DFT results

When GdCa3NP2 (space group Immm) is calculated with PBEsol+SOC, the net spin moment is 0.99 Bohr magnetons per atom.
When Mg2Ni3Y3N2 (space group R-3m) is calculated with PET-OMat-S (machine-learned potential), the formation enthalpy is -0.38 eV/atom.
Experiment gives Ni2ZrSi2 (I4/mmm) a volume of 13.61 Å³/atom (diffraction). We ran SevenNet-l3i5 (machine-learned potential) on Ni2ZrSi2 (space group I4/mmm) and found that its V/N is 13.8 Å^3/atom.
We ran WC on CdCu2GeS4 (space group P1) and found that its directional harmonic mean hole mass ⟨1/mh*⟩⁻¹ is 0.325 m0.
When CaAg2GeS4 (space group I-42m) (-1.5% uniaxial strain along [001]) is calculated with vdW-DF3-opt1, the density of electronic states g(E) within roughly 0.2 eV on either side of the Fermi level is 0.016 states/eV per atom.
When AlCu4Sc5 (space group P4/mmm) (+4.5% [100] uniaxial strain, lateral dimensions fixed) is calculated with HISS, the density of electronic states g(E) within roughly 0.2 eV on either side of the Fermi level is 0.507 states/eV per atom.
We ran GAM on FeCu2 (space group Fmmm) (+1.5% biaxial strain in the (001) plane, other dimensions held) (remark: not the ground state) and found that its calculated electronic band gap is 0.00 eV.
When vacancy-ordered double perovskite PtCs2I6 (+1.5% (111) biaxial strain) is calculated with optB88-vdW, the E_strain is 2.203 meV per atom and the average in-plane normal stress (+ tensile, − compressive) is 0.564 GPa.
We ran DFT-HSE06 on Tl3KI4 (space group Cmmm) and found that its V/N is 45.1 Å^3/atom.
When Sn2Hg3Se2Te3 (space group C2/m) is calculated with PET-OMAD-S (machine-learned potential), the shear modulus (VRH average) is 17.18 GPa, the modulus of elasticity (Hill average) is 46.42 GPa, the Hill-averaged Poisson ratio is 0.351, the isotropic aggregate VP is 2.946 km s⁻¹, the polycrystalline shear wave velocity is 1.411 km s⁻¹ and the Debye temperature ΘD from the average sound velocity is 158.3 K.
When Ba2Ge2AsP3 (space group C2) (-1.6% uniaxial strain along [001]) is calculated with vdW-DF-C09, the E_strain is 1.540 meV per atom and the uniaxial normal stress (compression negative) is -1.177 GPa.
Measurements on unstrained In (I4/mmm) find a refractive index of 1.5 (at 800 nm). When In (space group I4/mmm) (+1% uniaxial strain along [001]) is calculated with AM05, the R at 589 nm is 88.26 %, the refractive index at 589 nm is 1.145, the extinction coefficient k at 589 nm is 5.868, the refractive index at 193 nm is 0.121 and the extinction coefficient k at 193 nm is 1.747.